Computed values

Experiment gives unstrained MoSi2 (hexagonal C40, P6222) a = 4.642, c = 6.529 Å (metastable phase). Experiment gives unstrained MoSi2 (β, CrSi2 type, P6222) a density of 6.32 g/cm³. At the HSE level, beta-moly disilicide (P6₂22) (-0.5% strain applied along the [11-20] axis) shows a unit-cell edge length c of 6.561 Å, a ρ_calc of 6.417 g/cm^3, a mean nearest-neighbor separation of 2.546 Å, a shortest Si–neighbor distance in the first coordination shell of 2.540 Å, a distance from silicon to the furthest atom in its first coordination sphere of 2.663 Å and a mean strain normal to the load axis of 0.095 %.
At the r²SCAN level, ScNbRuIn (P4mm) (-0.8% uniaxial strain along [100]) shows a unit-cell edge length c of 7.894 Å, a ρ_calc of 7.880 g/cm^3, a mean nearest-neighbor separation of 2.797 Å, a shortest Nb–neighbor distance in the first coordination shell of 2.680 Å, a distance from niobium to the furthest atom in its first coordination sphere of 2.680 Å and a mean strain normal to the load axis of 0.233 %.
At the r²SCAN level, TiMo₃ (R-3m) ((11-20) biaxial strain, ε = -3%) shows a unit-cell edge length c of 2.707 Å, a ρ_calc of 9.140 g/cm^3, a mean nearest-neighbor separation of 2.629 Å, a shortest Mo–neighbor distance in the first coordination shell of 2.629 Å, a distance from molybdenum to the furthest atom in its first coordination sphere of 2.746 Å and a perpendicular strain ε⊥ along the (11-20) normal of 3.431 %.
At the r²SCAN level, Mg₃LiCu₂ (P4/mmm) (remark: doubtful) shows a unit-cell edge length c of 10.11 Å.
In the lab, CO2 (solid, Pa-3) at ambient pressure shows a density of 1.563 g/cm³ (dry ice). According to r2SCAN+rVV10, CO2 (P42/mnm) (at 1 GPa) has a unit-cell edge length c of 4.552 Å, a ρ_calc of 1.942 g/cm^3, a mean nearest-neighbor separation of 1.160 Å, a shortest C–neighbor distance in the first coordination shell of 1.160 Å and a distance from carbon to the furthest atom in its first coordination sphere of 1.160 Å.
At the r²SCAN level, Cu₂AuGaSe₄ (I-42m) ((100) biaxial strain, ε = -1%) shows a unit-cell edge length c of 10.94 Å, a ρ_calc of 6.656 g/cm^3, a mean nearest-neighbor separation of 2.408 Å, a shortest Au–neighbor distance in the first coordination shell of 2.552 Å, a distance from gold to the furthest atom in its first coordination sphere of 2.552 Å and a perpendicular strain ε⊥ along the (100) normal of 1.665 %.
According to GGA-PBEsol, K₂CdCl₄ (C2/m) (remark: doubtful) has a unit-cell edge length c of 8.194 Å and a Cd-site bond length averaged over the 2 nearest neighbours of 2.556 Å.
Experiment gives InAs (P63mc) a = 4.274, c = 7.025 Å (nanostructure, X-ray diffraction). Experiment gives unstrained InAs (zincblende, F-43m) a density of 5.667 g/cm³. According to r²SCAN, 2H-indium monoarsenide ((10-10) biaxial strain, ε = +1.6%) has a unit-cell edge length c of 7.197 Å, a ρ_calc of 5.415 g/cm^3, a mean nearest-neighbor separation of 2.650 Å, a shortest As–neighbor distance in the first coordination shell of 2.650 Å, a distance from arsenic to the furthest atom in its first coordination sphere of 2.680 Å and a perpendicular strain ε⊥ along the (10-10) normal of -1.114 %.